Rb2FeTiO4 (C2) was studied in r2SCAN+U (remark: the magnetic order is undecided), where its maximum local moment m<sub>max</sub> equals 3.31 μB, its saturation magnetization equals 0.23 T and its FM stabilisation energy against the most favourable competing order equals 0.0 meV per magnetic atom.
Li6AgCl8 (Fm-3m) was studied in r2SCAN, where its maximum local moment m<sub>max</sub> equals 0.37 μB, its saturation magnetization equals 0.04 T, its abs((N_↑ − N_↓)/(N_↑ + N_↓)) at E<sub>F</sub> equals 100 % and its FM stabilisation energy against the most favourable competing order equals 14 meV per magnetic atom.
Within r2SCAN+rVV10, Cs3Fe2Cl9 (P63/mmc) is found to have a maximum local moment m<sub>max</sub> of 3.91 μB, a saturation magnetization of 0.00 T and a FM stabilisation energy against the most favourable competing order of -4 meV per magnetic atom. When it is measured, the ordered moment is 4.23 μB (hexagonal, for Fe, 1.6 K, powder neutron diffraction).
monoclinic CsFeSe<sub>2</sub> (#15) was studied in r2SCAN+rVV10, where its maximum local moment m<sub>max</sub> equals 2.70 μB and its saturation magnetization equals 0.28 T.